Computed values

Compound	Symmetry	Case	Method	Volume [Å³/atom]	observed
In2S3	#166	-	PBE+D3(BJ)	22.1	In2S3 (R-3c): volume = 21.83 Å³/atom (diffraction)
GaSbO4	P3121	-	DFT (PBE)	16.5	-
TiNbC2	#166	-	DFT (PBE)	10.7	-
Zn4HfGeSi2N8	#1	-	DFT (PBE)	11.6	-
SnGeSi6	Pm	-	PET-MAD-S 1.6 (machine-learned potential)	22.1	-
LaThW2B8	#38	under biaxial strain of +1.5% in the (001) plane	SevenNet-0 (machine-learned potential)	11.7	-
Ni3Sn4	C2/m	-1% biaxial strain in the (100) plane	PET-OMat-S (machine-learned potential)	18.0	unstrained Ni3Sn4 (C2/m): volume = 17.86 Å³/atom (diffraction)
MnCl3	#148	-	rev-vdW-DF2	22.4	-
BiBr3	#162	-	PET-OMAD-S+D3(BJ) (machine-learned potential)	32.0	BiBr3 (C2/m): volume = 36.37 Å³/atom (diffraction)
HfTiNb2N4	#25	under biaxial strain of -1.5% in the (001) plane	DFT (PBEsol)	10.3	-
AgAlTe2	#6	under uniaxial strain of +3% in the [100] direction	DFT (PBEsol)	27.1	unstrained AgAlTe2 (I-42d): volume = 29.31 Å³/atom (diffraction)
AgLiO	P63/mmc	-	MACE-MPA-0 (machine-learned potential)	11.7	-
Mo4SSe7	#156	under biaxial strain of +1% in the (0001) plane	PET-MAD-S 1.6+D3(BJ) (machine-learned potential)	20.6	-
Ta3Nb2VN6	#143	under biaxial strain of +2.4% in the (0001) plane	DFT (r2SCAN)	11.5	-
ScB2N3	#194	-	rev-vdW-DF2	8.3	-
open-framework Si (Si24)	-	-	vdW-DF-C09	22.1	Si (Fd-3m): volume = 20.02 Å³/atom (diffraction)
CdSnSi2O7	#5	under biaxial strain of -0.75% in the (001) plane	MACE-MPA-0 (machine-learned potential)	12.3	-
GeTiO4	#216	-	PBE+U	23.2	-
NbP	#109	under biaxial strain of +0.8% in the (001) plane	DFT (PBE)	16.3	-
monoclinic ZrO2	-	under biaxial strain of +0.75% in the (001) plane	DFT (LDA)	11.4	unstrained ZrO2 (P21/c): volume = 11.73 Å³/atom (298 K, diffraction)
ZnSn5Se6	#35	-	DFT (LDA)	24.9	-
NbO	#221	-	DFT (PBEsol)	12.3	volume = 12.44 Å³/atom (diffraction)
Pt3NiSi4	Pm	-1% biaxial strain in the (001) plane	DFT (PBE)	14.4	-
Li8GeO6	#185	under uniaxial strain of +1.5% in the [1-100] direction	PET-OMAD-S (machine-learned potential)	9.3	unstrained Li8GeO6 (P63cm): volume = 9.37 Å³/atom (diffraction)